Relaxed structures from a DFT study of Ir on C's site in Si2CN4 (Aea2)

They can include metastable forms and reference structures, such as a clean host or a free molecule. Learned potentials proposed many of the starting structures, and made any amorphous part.

A periodic cell (11 C, 1 Ir, 48 N and 24 Si atoms, charge +1, net moment 2 μB), relaxed in DD-RSH-CAM with forces of up to 0.18 eV/Å left:
84
Lattice="10.9346 0 0 5.4673 -6.963 -7.2743 5.4673 6.963 -7.2743" pbc="T T T"
C 16.383 0.045 -14.338
Ir 10.478 -0.046 -13.307
N 19.779 -1.004 -12.227
C 19.198 0.073 -12.006
N 13.86 -1.115 -11.865
C 13.697 0.066 -11.894
N 13.525 1.247 -11.881
N 18.806 1.166 -11.85
Si 7.688 -4.079 -9.693
Si 13.159 -4.129 -9.683
Si 10.435 -2.799 -9.695
Si 15.87 -2.788 -9.686
Si 16.938 2.825 -9.706
Si 11.431 2.862 -9.704
Si 8.705 4.195 -9.69
Si 14.182 4.17 -9.675
N 10.764 -1.149 -9.531
C 10.924 0.033 -9.532
C 16.437 0.01 -9.502
N 11.068 1.217 -9.523
N 16.663 1.178 -9.523
N 16.228 -1.161 -9.447
N 11.654 -3.735 -8.925
N 17.114 -3.721 -8.921
N 8.929 -3.161 -8.932
N 14.378 -3.178 -8.924
N 7.484 3.247 -8.928
N 12.931 3.234 -8.942
N 15.665 3.674 -8.937
N 10.208 3.809 -8.934
Si 11.464 -4.114 -7.259
Si 8.771 -2.763 -7.268
Si 14.182 -2.777 -7.27
Si 7.71 2.825 -7.274
Si 13.068 2.809 -7.287
Si 15.858 3.896 -7.275
Si 10.383 4.199 -7.267
Si 6.022 -3.974 -7.239
N 8.409 -1.14 -7.053
C 8.297 0.043 -7.095
C 13.565 -0.001 -7.091
N 8.197 1.229 -7.102
N 13.376 1.172 -7.109
N 11.081 -5.738 -7.029
N 13.741 -1.176 -7.032
N 10.76 5.828 -7.045
N 5.429 5.511 -6.936
N 5.68 -5.6 -6.724
N 12.988 -3.774 -6.507
N 7.53 -3.678 -6.498
N 10.262 -3.138 -6.5
N 15.699 -3.068 -6.51
N 6.176 3.037 -6.502
N 11.605 3.249 -6.506
N 14.352 3.661 -6.509
N 8.875 3.838 -6.507
Si 14.261 4.147 -4.878
Si 7.68 -4.083 -4.832
Si 13.09 -4.069 -4.837
Si 4.915 -2.772 -4.826
Si 10.391 -2.728 -4.835
Si 6.043 2.784 -4.806
Si 11.47 2.896 -4.834
Si 8.729 4.207 -4.834
N 10.732 -1.088 -4.615
C 10.98 0.079 -4.614
N 11.236 1.244 -4.574
N 5.19 -1.144 -4.537
C 5.468 0.011 -4.536
N 5.743 1.168 -4.48
N 6.155 -3.719 -4.096
N 11.614 -3.693 -4.081
N 3.422 -3.218 -4.076
N 8.889 -3.117 -4.077
N 7.525 3.24 -4.071
N 12.962 3.389 -4.068
N 4.795 3.756 -4.092
N 10.231 3.812 -4.079
C 2.724 0.056 -2.279
N 2.57 1.239 -2.286
N 2.882 -1.127 -2.246
C 8.244 0.021 -2.171
N 8.05 1.197 -2.187
N 8.444 -1.154 -2.101

A periodic cell (11 C, 1 Ir, 48 N and 24 Si atoms, charge +1), relaxed in DD-RSH-CAM:
84
Lattice="10.9346 0 0 5.4673 -6.963 -7.2743 5.4673 6.963 -7.2743" pbc="T T T"
C 16.39 0.046 -14.336
Ir 10.343 -0.067 -13.507
N 19.764 -0.999 -12.229
C 19.196 0.081 -11.999
N 13.858 -1.122 -11.872
C 13.678 0.056 -11.907
N 13.493 1.235 -11.901
N 18.822 1.182 -11.859
Si 7.691 -4.076 -9.69
Si 13.167 -4.129 -9.677
Si 10.442 -2.797 -9.691
Si 15.871 -2.783 -9.686
Si 16.95 2.824 -9.708
Si 11.435 2.858 -9.703
Si 8.711 4.199 -9.68
Si 14.188 4.169 -9.676
N 16.215 -1.153 -9.454
N 10.762 -1.148 -9.517
C 10.927 0.034 -9.527
C 16.438 0.014 -9.508
N 11.077 1.216 -9.515
N 16.679 1.178 -9.529
N 11.664 -3.733 -8.921
N 17.12 -3.704 -8.92
N 8.937 -3.168 -8.929
N 14.384 -3.177 -8.918
N 7.491 3.244 -8.921
N 12.936 3.24 -8.941
N 15.677 3.675 -8.937
N 10.215 3.809 -8.931
Si 11.476 -4.115 -7.257
Si 8.774 -2.779 -7.265
Si 14.19 -2.763 -7.266
Si 7.719 2.806 -7.269
Si 13.073 2.819 -7.285
Si 15.878 3.86 -7.274
Si 10.384 4.201 -7.265
Si 6.012 -3.952 -7.24
N 8.426 -1.153 -7.051
C 8.311 0.029 -7.095
C 13.555 0.007 -7.095
N 8.211 1.213 -7.105
N 13.364 1.18 -7.104
N 11.108 -5.74 -7.027
N 13.729 -1.167 -7.046
N 10.748 5.832 -7.044
N 5.463 -5.557 -6.862
N 5.482 5.459 -6.863
N 13 -3.768 -6.503
N 7.525 -3.691 -6.499
N 10.267 -3.149 -6.496
N 15.713 -3.015 -6.502
N 6.18 2.985 -6.497
N 11.613 3.261 -6.502
N 14.369 3.663 -6.506
N 8.877 3.83 -6.505
Si 14.273 4.151 -4.871
Si 7.676 -4.09 -4.832
Si 13.102 -4.055 -4.833
Si 4.922 -2.755 -4.812
Si 10.395 -2.73 -4.834
Si 6.045 2.776 -4.794
Si 11.475 2.899 -4.833
Si 8.73 4.203 -4.832
N 10.739 -1.09 -4.62
C 10.979 0.079 -4.622
N 11.228 1.247 -4.582
N 5.205 -1.142 -4.479
C 5.471 0.016 -4.484
N 5.733 1.174 -4.427
N 6.155 -3.721 -4.096
N 11.622 -3.688 -4.08
N 3.427 -3.203 -4.069
N 8.894 -3.13 -4.077
N 7.53 3.234 -4.068
N 12.968 3.39 -4.067
N 4.804 3.758 -4.087
N 10.234 3.813 -4.077
C 2.715 0.056 -2.269
N 2.551 1.238 -2.28
N 2.879 -1.125 -2.231
C 8.256 0.023 -2.175
N 8.054 1.196 -2.186
N 8.466 -1.152 -2.111

A periodic cell (11 C, 1 Ir, 48 N and 24 Si atoms, charge -3), relaxed in DD-RSH-CAM with forces of up to 0.10 eV/Å left:
84
Lattice="10.9346 0 0 5.4673 -6.963 -7.2743 5.4673 6.963 -7.2743" pbc="T T T"
C 16.387 0.02 -14.343
Ir 11.646 -0.262 -13.504
C 13.152 0.014 -12.294
N 13.499 -1.201 -11.941
N 13.643 1.14 -11.858
C 19.085 0.06 -11.818
N 18.902 1.241 -11.808
N 19.203 -1.121 -11.744
Si 7.692 -4.047 -9.79
Si 13.18 -4.166 -9.692
Si 10.436 -2.84 -9.702
Si 15.89 -2.758 -9.716
Si 11.468 2.804 -9.72
Si 16.955 2.885 -9.686
Si 14.206 4.117 -9.662
Si 8.757 4.21 -9.707
N 10.765 -1.184 -9.475
C 10.923 -0.005 -9.517
C 16.369 0.073 -9.495
N 11.053 1.181 -9.486
N 16.628 1.239 -9.477
N 16.12 -1.089 -9.447
N 17.156 -3.641 -8.961
N 10.255 3.787 -8.954
N 11.681 -3.755 -8.92
N 8.948 -3.209 -8.929
N 14.407 -3.225 -8.937
N 12.969 3.148 -8.939
N 7.531 3.255 -8.947
N 15.735 3.812 -8.901
N 5.9 -5.831 -7.313
Si 6.052 -4.195 -7.307
Si 11.487 -4.131 -7.256
Si 14.243 -2.872 -7.268
Si 8.755 -2.83 -7.272
Si 13.057 2.711 -7.269
Si 7.72 2.816 -7.288
Si 10.387 4.157 -7.276
N 13.16 1.021 -7.162
N 8.189 1.191 -7.179
Si 15.839 3.995 -7.171
N 8.465 -1.169 -7.082
C 13.526 -0.106 -7.117
C 8.32 0.01 -7.147
N 10.719 5.811 -7.07
N 11.138 -5.771 -7.044
N 13.868 -1.244 -7.03
N 12.993 -3.783 -6.499
N 7.531 -3.708 -6.495
N 10.27 -3.172 -6.496
N 15.737 -3.216 -6.523
N 6.206 3.012 -6.531
N 11.598 3.22 -6.525
N 14.353 3.425 -6.514
N 8.901 3.782 -6.519
N 4.791 5.335 -6.173
Si 14.533 4.44 -5.093
Si 7.726 -4.241 -4.85
Si 4.984 -2.856 -4.868
Si 8.653 4.265 -4.851
Si 13.148 -4.1 -4.821
Si 10.398 -2.748 -4.828
Si 6.055 2.77 -4.825
Si 11.509 2.95 -4.82
N 5.344 -1.219 -4.643
N 10.716 -1.09 -4.644
C 5.527 -0.044 -4.618
C 10.907 0.097 -4.643
N 11.089 1.272 -4.617
N 5.715 1.128 -4.546
N 6.197 -3.781 -4.096
N 11.657 -3.657 -4.071
N 3.463 -3.166 -4.097
N 8.916 -3.182 -4.065
N 7.568 3.114 -4.085
N 13.006 3.324 -4.137
N 4.827 3.693 -4.054
N 10.224 3.89 -4.116
N 2.97 -1.114 -2.251
C 2.764 0.07 -2.3
N 2.588 1.24 -2.345
C 8.198 -0.028 -2.161
N 8.355 -1.209 -2.148
N 8.01 1.149 -2.142

A periodic cell (11 C, 1 Ir, 48 N and 24 Si atoms, net moment 3 μB), relaxed in DD-RSH-CAM with forces of up to 0.14 eV/Å left:
84
Lattice="10.9346 0 0 5.4673 -6.963 -7.2743 5.4673 6.963 -7.2743" pbc="T T T"
C 16.404 0.008 -14.345
N 19.303 -1.196 -11.939
N 13.851 -1.129 -11.883
C 19.144 -0.015 -11.934
C 13.677 0.051 -11.911
N 13.526 1.235 -11.882
N 18.969 1.164 -11.882
Si 7.672 -4.115 -9.674
Si 13.114 -4.128 -9.701
Si 10.409 -2.795 -9.694
Si 15.852 -2.811 -9.688
Si 11.449 2.847 -9.696
Si 16.97 2.764 -9.694
Si 14.242 4.122 -9.653
Si 8.716 4.176 -9.681
N 10.753 -1.153 -9.489
C 10.949 0.023 -9.508
C 16.402 -0.025 -9.483
N 16.776 1.104 -9.481
N 11.148 1.199 -9.48
N 16.025 -1.155 -9.443
N 11.637 -3.746 -8.923
N 17.129 -3.657 -8.927
N 14.378 -3.293 -8.91
N 8.92 -3.187 -8.923
N 7.501 3.227 -8.918
N 12.937 3.277 -8.921
N 15.685 3.589 -8.917
N 10.22 3.779 -8.925
Si 11.469 -4.14 -7.251
Si 8.758 -2.792 -7.257
Si 14.18 -2.822 -7.259
Si 7.7 2.811 -7.261
Si 13.092 2.8 -7.267
Si 10.389 4.161 -7.257
Si 5.997 -4.028 -7.249
Si 15.867 3.959 -7.244
N 11.112 -5.777 -7.061
N 13.719 -1.209 -7.125
C 8.311 0.028 -7.085
C 13.562 -0.029 -7.147
N 13.389 1.148 -7.138
N 8.185 1.211 -7.08
N 5.573 -5.623 -7.002
N 8.453 -1.152 -7.044
N 5.336 5.573 -6.983
N 10.772 5.792 -7.048
N 12.98 -3.792 -6.498
N 7.51 -3.678 -6.487
N 10.251 -3.195 -6.487
N 15.701 -3.062 -6.498
N 6.175 3.036 -6.497
N 11.606 3.204 -6.496
N 14.355 3.644 -6.481
N 8.88 3.811 -6.501
Si 13.146 -4.166 -4.831
Si 7.668 -4.1 -4.834
Si 4.919 -2.781 -4.818
Si 10.419 -2.805 -4.821
Si 6.001 2.801 -4.814
Si 11.453 2.832 -4.825
Si 14.197 4.126 -4.845
Si 8.723 4.198 -4.839
N 10.796 -1.173 -4.601
C 10.952 0.01 -4.619
N 11.102 1.192 -4.588
N 5.267 -1.16 -4.507
C 5.465 0.013 -4.525
N 5.673 1.184 -4.479
N 11.633 -3.784 -4.079
N 6.16 -3.728 -4.082
N 3.42 -3.194 -4.072
N 8.89 -3.127 -4.061
N 7.502 3.235 -4.077
N 12.96 3.206 -4.071
N 4.769 3.762 -4.081
N 10.224 3.786 -4.081
N 7.906 1.112 -2.316
N 2.93 -1.144 -2.198
C 2.715 0.029 -2.196
C 8.26 -0.007 -2.197
N 2.51 1.203 -2.166
N 8.742 -1.114 -1.961
Ir 10.162 0.035 -0.544

A periodic cell (12 C, 48 N and 24 Si atoms), relaxed in DD-RSH-CAM with forces of up to 0.20 eV/Å left:
84
Lattice="10.9346 0 0 5.4673 -6.963 -7.2743 5.4673 6.963 -7.2743" pbc="T T T"
C 10.934 0.003 -14.337
C 16.394 0 -14.339
N 13.863 -1.171 -11.891
N 19.374 -1.167 -11.903
C 13.665 0.005 -11.913
C 19.131 -0.002 -11.905
N 13.466 1.18 -11.895
N 18.885 1.165 -11.865
Si 7.667 -4.145 -9.685
Si 13.137 -4.142 -9.682
Si 10.403 -2.821 -9.682
Si 15.872 -2.815 -9.681
Si 11.461 2.818 -9.682
Si 16.924 2.821 -9.683
Si 8.726 4.143 -9.684
Si 14.193 4.149 -9.681
N 10.733 -1.176 -9.473
N 16.208 -1.173 -9.469
C 10.932 -0.001 -9.491
C 16.393 0.005 -9.486
N 11.13 1.174 -9.47
N 16.576 1.182 -9.462
N 11.635 -3.758 -8.922
N 17.1 -3.76 -8.925
N 8.9 -3.207 -8.925
N 14.369 -3.203 -8.922
N 7.493 3.206 -8.923
N 12.963 3.205 -8.923
N 10.228 3.756 -8.923
N 15.696 3.764 -8.924
Si 5.993 -4.142 -7.258
Si 11.461 -4.146 -7.258
Si 8.728 -2.817 -7.259
Si 14.191 -2.817 -7.255
Si 7.67 2.819 -7.257
Si 13.138 2.819 -7.257
Si 10.402 4.145 -7.258
Si 15.872 4.15 -7.258
C 8.199 0.001 -7.066
C 13.658 0 -7.061
N 5.649 -5.781 -7.038
N 11.114 -5.786 -7.047
N 8.388 -1.176 -7.044
N 13.83 -1.18 -7.041
N 8.01 1.177 -7.047
N 13.485 1.179 -7.04
N 10.738 5.786 -7.043
N 16.218 5.789 -7.047
N 7.496 -3.756 -6.5
N 12.965 -3.767 -6.497
N 10.231 -3.202 -6.499
N 15.697 -3.194 -6.5
N 6.167 3.205 -6.501
N 11.634 3.203 -6.5
N 8.901 3.761 -6.497
N 14.369 3.762 -6.502
Si 13.124 -4.152 -4.828
Si 7.664 -4.14 -4.833
Si 4.926 -2.815 -4.831
Si 10.396 -2.811 -4.833
Si 6 2.816 -4.835
Si 11.466 2.822 -4.832
Si 14.203 4.145 -4.837
Si 8.73 4.15 -4.831
N 5.244 -1.171 -4.609
N 10.726 -1.167 -4.622
C 5.465 0 -4.636
C 10.929 0.007 -4.636
N 5.685 1.171 -4.623
N 11.131 1.181 -4.61
N 6.161 -3.755 -4.074
N 11.626 -3.748 -4.073
N 3.427 -3.216 -4.074
N 8.894 -3.197 -4.074
N 7.5 3.208 -4.074
N 12.968 3.213 -4.076
N 4.764 3.747 -4.072
N 10.233 3.76 -4.074
N 2.921 -1.176 -2.202
N 8.384 -1.174 -2.186
C 2.729 0 -2.22
C 8.196 0.003 -2.212
N 2.536 1.176 -2.199
N 8.006 1.179 -2.196

A periodic cell (11 C, 1 Ir, 48 N and 24 Si atoms, charge +2, net moment 1 μB), relaxed in HSE06 with forces of up to 0.16 eV/Å left:
84
Lattice="10.9346 0 0 5.4673 -6.963 -7.2743 5.4673 6.963 -7.2743" pbc="T T T"
C 16.409 -0.011 -14.341
N 13.497 1.21 -12.002
N 13.842 -1.16 -11.86
C 19.096 -0.066 -11.871
C 13.676 0.025 -11.941
N 18.986 1.127 -11.877
N 19.203 -1.263 -11.816
Si 7.606 -4.164 -9.66
Si 13.144 -4.168 -9.699
Si 10.408 -2.869 -9.699
Si 15.817 -2.779 -9.704
Si 11.472 2.759 -9.712
Si 16.958 2.78 -9.723
Si 8.783 4.048 -9.718
Si 14.183 4.124 -9.703
C 10.912 -0.056 -9.479
N 11.132 1.124 -9.49
N 10.687 -1.233 -9.421
N 16.157 -1.169 -9.398
C 16.446 -0.008 -9.435
N 16.745 1.149 -9.409
N 11.629 -3.82 -8.951
N 15.674 3.645 -8.967
N 17.064 -3.71 -8.913
N 8.908 -3.338 -8.932
N 14.34 -3.188 -8.935
N 12.962 3.17 -8.95
N 7.486 3.287 -8.931
N 10.249 3.708 -8.936
N 16.336 5.738 -7.455
Si 11.473 -4.172 -7.273
Si 8.801 -2.773 -7.293
Si 14.125 -2.768 -7.28
Si 13.121 2.817 -7.276
Si 7.696 2.852 -7.27
Si 15.845 3.986 -7.321
Si 10.421 4.134 -7.27
Si 6.017 -3.79 -7.218
N 8.46 -1.131 -7.193
N 13.637 -1.178 -7.053
C 8.254 0.048 -7.144
N 8.05 1.226 -7.063
N 10.794 5.764 -7.101
N 11.069 -5.784 -6.997
C 13.592 0.018 -7.048
N 13.536 1.214 -6.986
N 5.686 -5.511 -6.686
N 12.997 -3.829 -6.532
N 7.524 -3.613 -6.491
N 10.277 -3.169 -6.522
N 15.67 -2.98 -6.502
N 6.178 3.218 -6.506
N 11.629 3.18 -6.499
N 8.899 3.818 -6.519
N 14.359 3.792 -6.522
Si 13.143 -4.211 -4.868
Si 7.678 -4.108 -4.844
Si 4.927 -2.769 -4.795
Si 10.427 -2.833 -4.841
Si 6.016 2.827 -4.83
Si 11.443 2.784 -4.839
Si 14.184 4.102 -4.823
Si 8.737 4.171 -4.842
C 5.46 0.018 -4.558
C 10.911 -0.022 -4.6
N 5.648 1.197 -4.611
N 11.019 1.173 -4.588
N 10.813 -1.215 -4.529
N 5.256 -1.16 -4.44
N 6.155 -3.771 -4.104
N 11.636 -3.83 -4.113
N 3.421 -3.235 -4.102
N 8.904 -3.173 -4.096
N 12.991 3.056 -4.069
N 7.523 3.194 -4.093
N 4.772 3.765 -4.1
N 10.254 3.793 -4.091
N 3.087 -1.158 -2.302
C 2.663 -0.082 -2.156
C 8.239 -0.022 -2.183
N 8.058 1.162 -2.2
N 8.453 -1.203 -2.104
N 2.027 0.988 -1.887
Ir 0.561 0.282 -0.601

A periodic cell (11 C, 1 Ir, 48 N and 24 Si atoms, charge +1), relaxed in HSE06 with forces of up to 0.17 eV/Å left:
84
Lattice="10.9346 0 0 5.4673 -6.963 -7.2743 5.4673 6.963 -7.2743" pbc="T T T"
C 16.378 0.05 -14.31
Ir 10.384 -0.117 -13.594
N 19.812 -0.969 -12.256
C 19.214 0.096 -11.987
C 13.678 0.048 -11.872
N 13.509 1.235 -11.858
N 13.842 -1.139 -11.836
N 18.806 1.186 -11.806
Si 7.689 -4.068 -9.709
Si 13.163 -4.128 -9.687
Si 10.439 -2.791 -9.699
Si 15.868 -2.787 -9.699
Si 16.951 2.823 -9.726
Si 11.437 2.864 -9.712
Si 8.708 4.197 -9.691
Si 14.191 4.172 -9.691
N 10.771 -1.15 -9.491
C 10.923 0.04 -9.505
C 16.44 0.01 -9.495
N 11.06 1.232 -9.485
N 16.657 1.186 -9.518
N 16.244 -1.168 -9.431
N 12.949 3.226 -8.959
N 15.689 3.695 -8.961
N 11.651 -3.747 -8.938
N 17.105 -3.734 -8.941
N 14.373 -3.156 -8.933
N 8.924 -3.149 -8.945
N 7.498 3.218 -8.938
N 10.224 3.833 -8.949
Si 11.478 -4.113 -7.267
Si 5.997 -3.952 -7.252
Si 8.763 -2.794 -7.273
Si 14.184 -2.75 -7.275
Si 7.722 2.781 -7.281
Si 13.084 2.833 -7.295
Si 15.9 3.852 -7.292
Si 10.373 4.203 -7.275
C 8.311 0.009 -7.073
C 13.544 0.017 -7.074
N 8.276 1.205 -7.104
N 13.405 1.205 -7.066
N 11.091 -5.729 -6.999
N 8.36 -1.185 -6.998
N 13.664 -1.172 -7.033
N 10.738 5.828 -7.011
N 5.622 5.415 -6.872
N 5.327 -5.512 -6.807
N 7.53 -3.755 -6.523
N 13.013 -3.788 -6.521
N 10.273 -3.129 -6.516
N 15.728 -2.956 -6.526
N 6.163 2.905 -6.517
N 11.609 3.256 -6.524
N 14.375 3.699 -6.53
N 8.86 3.835 -6.52
Si 14.285 4.174 -4.892
Si 7.673 -4.102 -4.839
Si 13.096 -4.059 -4.844
Si 4.921 -2.754 -4.822
Si 10.39 -2.721 -4.848
Si 6.041 2.762 -4.8
Si 11.484 2.913 -4.848
Si 8.727 4.196 -4.843
N 10.759 -1.089 -4.602
C 10.996 0.088 -4.606
N 11.244 1.263 -4.561
N 5.225 -1.156 -4.42
C 5.462 0.014 -4.423
N 5.694 1.185 -4.35
N 6.145 -3.741 -4.115
N 11.61 -3.696 -4.101
N 3.418 -3.195 -4.087
N 8.879 -3.107 -4.101
N 7.537 3.208 -4.087
N 12.977 3.417 -4.086
N 4.817 3.784 -4.107
N 10.24 3.824 -4.097
C 2.713 0.058 -2.28
N 2.578 1.25 -2.303
N 2.846 -1.134 -2.223
C 8.256 0.025 -2.158
N 8.07 1.208 -2.157
N 8.452 -1.158 -2.097

A periodic cell (11 C, 1 Ir, 48 N and 24 Si atoms, net moment 3 μB), relaxed in HSE06 with forces of up to 0.20 eV/Å left:
84
Lattice="10.9346 0 0 5.4673 -6.963 -7.2743 5.4673 6.963 -7.2743" pbc="T T T"
C 16.405 0.008 -14.329
N 19.277 -1.206 -11.911
N 13.831 -1.133 -11.851
C 19.142 -0.015 -11.907
C 13.683 0.057 -11.885
N 13.558 1.251 -11.853
N 18.992 1.174 -11.846
Si 7.672 -4.118 -9.687
Si 13.109 -4.128 -9.716
Si 10.409 -2.794 -9.707
Si 15.853 -2.822 -9.698
Si 16.971 2.757 -9.706
Si 11.448 2.85 -9.707
Si 14.244 4.126 -9.666
Si 8.715 4.175 -9.695
N 10.784 -1.164 -9.47
C 10.952 0.024 -9.492
C 16.405 -0.035 -9.46
N 16.758 1.107 -9.456
N 11.126 1.21 -9.458
N 16.05 -1.177 -9.413
N 11.625 -3.764 -8.94
N 17.119 -3.69 -8.939
N 14.372 -3.287 -8.928
N 8.907 -3.162 -8.945
N 7.511 3.205 -8.937
N 12.944 3.268 -8.943
N 15.692 3.596 -8.938
N 10.226 3.797 -8.944
Si 11.468 -4.138 -7.262
Si 5.99 -4.041 -7.255
Si 8.757 -2.791 -7.27
Si 14.182 -2.822 -7.273
Si 7.698 2.812 -7.271
Si 13.091 2.806 -7.283
Si 15.874 3.965 -7.265
Si 10.39 4.162 -7.27
N 13.687 -1.219 -7.115
C 8.314 0.031 -7.064
C 13.558 -0.029 -7.141
N 8.219 1.224 -7.055
N 13.41 1.159 -7.129
N 11.086 -5.766 -7.04
N 5.499 -5.615 -6.967
N 8.427 -1.159 -7.019
N 5.398 5.571 -7.005
N 10.8 5.782 -7.026
N 12.993 -3.816 -6.518
N 7.518 -3.707 -6.513
N 10.26 -3.172 -6.505
N 15.714 -3.03 -6.519
N 6.161 3.01 -6.517
N 11.595 3.182 -6.514
N 14.349 3.672 -6.507
N 8.868 3.838 -6.523
Si 14.197 4.127 -4.859
Si 8.722 4.203 -4.852
Si 13.146 -4.167 -4.842
Si 7.666 -4.097 -4.849
Si 4.921 -2.778 -4.832
Si 10.419 -2.804 -4.831
Si 6.001 2.802 -4.827
Si 11.453 2.83 -4.835
N 10.83 -1.184 -4.578
C 10.956 0.009 -4.599
N 11.076 1.201 -4.563
N 5.29 -1.168 -4.476
C 5.466 0.016 -4.498
N 5.652 1.198 -4.444
N 11.621 -3.808 -4.099
N 6.149 -3.75 -4.101
N 3.41 -3.172 -4.095
N 8.876 -3.099 -4.083
N 7.511 3.222 -4.098
N 12.972 3.182 -4.092
N 4.778 3.786 -4.102
N 10.231 3.805 -4.101
N 7.91 1.121 -2.313
N 2.903 -1.156 -2.176
C 2.719 0.029 -2.178
C 8.273 -0.002 -2.17
N 2.545 1.214 -2.142
N 8.733 -1.126 -1.93
Ir 10.131 0.025 -0.515

A periodic cell (11 C, 1 Ir, 48 N and 24 Si atoms, charge -1), relaxed in HSE06 with forces of up to 0.21 eV/Å left:
84
Lattice="10.9346 0 0 5.4673 -6.963 -7.2743 5.4673 6.963 -7.2743" pbc="T T T"
C 16.417 0.002 -14.357
Ir 10.853 0.48 -14.033
N 13.882 -1.17 -11.871
N 19.276 -1.214 -11.854
C 13.71 0.018 -11.888
C 19.005 -0.046 -11.835
N 18.704 1.11 -11.757
N 13.558 1.206 -11.838
Si 7.687 -4.168 -9.712
Si 13.166 -4.144 -9.719
Si 10.424 -2.817 -9.719
Si 15.905 -2.838 -9.706
Si 11.488 2.835 -9.725
Si 16.943 2.802 -9.729
Si 8.742 4.121 -9.724
Si 14.222 4.14 -9.729
N 10.771 -1.177 -9.483
N 16.279 -1.207 -9.476
C 10.951 0.009 -9.518
C 16.436 -0.019 -9.493
N 11.13 1.194 -9.496
N 16.593 1.168 -9.46
N 11.656 -3.766 -8.964
N 17.115 -3.807 -8.964
N 8.915 -3.2 -8.969
N 14.382 -3.182 -8.965
N 7.522 3.167 -8.965
N 12.992 3.195 -8.965
N 15.702 3.713 -8.98
N 10.253 3.767 -8.96
Si 5.974 -4.233 -7.27
Si 11.503 -4.144 -7.292
Si 8.746 -2.839 -7.293
Si 14.228 -2.799 -7.288
Si 7.689 2.808 -7.289
Si 13.177 2.842 -7.293
Si 10.42 4.144 -7.292
Si 15.936 4.175 -7.325
N 5.542 5.761 -7.316
N 11.119 -5.775 -7.066
N 8.402 -1.198 -7.053
N 13.739 -1.186 -7.07
C 8.245 -0.01 -7.077
C 13.645 0.01 -7.079
N 8.098 1.18 -7.052
N 10.778 5.779 -7.054
N 13.536 1.205 -7.04
N 15.781 -3.024 -6.589
N 14.399 3.808 -6.55
N 7.527 -3.795 -6.549
N 13.026 -3.812 -6.538
N 10.274 -3.187 -6.548
N 6.172 3.132 -6.546
N 11.656 3.199 -6.54
N 8.911 3.779 -6.537
N 4.677 -5.438 -5.68
Si 13.157 -4.199 -4.86
Si 7.691 -4.138 -4.876
Si 4.945 -2.818 -4.882
Si 10.428 -2.816 -4.873
Si 6.021 2.811 -4.871
Si 11.492 2.821 -4.868
Si 14.225 4.138 -4.873
Si 8.756 4.158 -4.864
C 10.949 0.006 -4.66
N 10.783 -1.179 -4.644
C 5.449 0.004 -4.588
N 5.665 1.185 -4.572
N 11.113 1.193 -4.635
N 5.226 -1.171 -4.541
N 11.648 -3.759 -4.118
N 6.209 -3.707 -4.102
N 3.445 -3.235 -4.114
N 8.913 -3.169 -4.133
N 7.532 3.195 -4.118
N 13.012 3.154 -4.121
N 4.803 3.781 -4.119
N 10.269 3.778 -4.115
N 2.925 -1.207 -2.222
N 8.38 -1.19 -2.215
C 2.748 -0.023 -2.221
C 8.224 -0.002 -2.232
N 2.586 1.165 -2.18
N 8.049 1.185 -2.214

A periodic cell (11 C, 1 Ir, 48 N and 24 Si atoms, charge +1, net moment 2 μB), relaxed in HSE06 with forces of up to 0.21 eV/Å left:
84
Lattice="10.9346 0 0 5.4673 -6.963 -7.2743 5.4673 6.963 -7.2743" pbc="T T T"
C 16.406 0.008 -14.327
N 19.275 -1.213 -11.962
N 13.814 -1.126 -11.867
C 19.146 -0.021 -11.919
C 13.69 0.066 -11.885
N 19.02 1.171 -11.844
N 13.575 1.262 -11.848
Si 7.684 -4.106 -9.685
Si 13.099 -4.122 -9.724
Si 10.417 -2.777 -9.708
Si 15.832 -2.794 -9.708
Si 16.997 2.736 -9.709
Si 11.455 2.862 -9.706
Si 14.263 4.127 -9.654
Si 8.721 4.186 -9.69
N 10.772 -1.145 -9.469
C 10.961 0.04 -9.48
N 15.941 -1.144 -9.399
C 16.384 -0.031 -9.45
N 16.822 1.083 -9.447
N 11.156 1.223 -9.441
N 11.63 -3.753 -8.937
N 17.138 -3.614 -8.946
N 14.38 -3.335 -8.922
N 8.923 -3.163 -8.941
N 7.521 3.213 -8.933
N 12.946 3.305 -8.933
N 15.707 3.575 -8.931
N 10.235 3.811 -8.945
Si 11.462 -4.139 -7.26
Si 6.021 -3.939 -7.284
Si 8.769 -2.787 -7.269
Si 14.171 -2.843 -7.274
Si 7.729 2.802 -7.275
Si 13.084 2.785 -7.286
Si 15.87 3.859 -7.256
Si 10.399 4.166 -7.268
N 16.338 -5.557 -7.223
C 13.56 -0.049 -7.166
N 13.409 1.138 -7.178
N 11.073 -5.765 -7.052
N 13.694 -1.239 -7.121
C 8.321 0.025 -7.062
N 8.263 1.22 -7.066
N 8.391 -1.17 -7.003
N 5.264 5.537 -6.975
N 10.819 5.78 -7.012
N 12.991 -3.836 -6.515
N 7.526 -3.723 -6.507
N 10.263 -3.165 -6.498
N 15.707 -3.065 -6.504
N 6.188 2.994 -6.507
N 11.598 3.174 -6.514
N 14.361 3.624 -6.494
N 8.874 3.847 -6.522
Si 14.2 4.114 -4.852
Si 8.728 4.212 -4.855
Si 13.15 -4.172 -4.836
Si 7.682 -4.086 -4.828
Si 4.918 -2.775 -4.816
Si 10.434 -2.796 -4.824
Si 6.008 2.796 -4.812
Si 11.455 2.83 -4.833
N 10.856 -1.182 -4.559
C 10.965 0.013 -4.583
N 5.308 -1.168 -4.499
C 5.467 0.018 -4.497
N 11.066 1.208 -4.542
N 5.638 1.201 -4.421
N 6.151 -3.753 -4.106
N 11.624 -3.819 -4.096
N 3.407 -3.165 -4.09
N 8.884 -3.07 -4.07
N 7.521 3.221 -4.102
N 12.977 3.174 -4.088
N 4.791 3.799 -4.107
N 10.239 3.822 -4.106
N 7.838 1.083 -2.367
N 2.904 -1.14 -2.177
C 2.693 0.039 -2.158
C 8.276 0.004 -2.181
N 2.469 1.217 -2.086
N 8.831 -1.082 -1.875
Ir 10.06 -0.005 -0.466
